DFT results

crystal; space group; system; theory; volume per atom [Å³/atom]; experiment
α-Ti; P63/mmc; +1% biaxial strain in the (10-10) plane; PBEsol; 17; unstrained Ti (P63/mmc): volume = 17.64 Å³/atom (diffraction)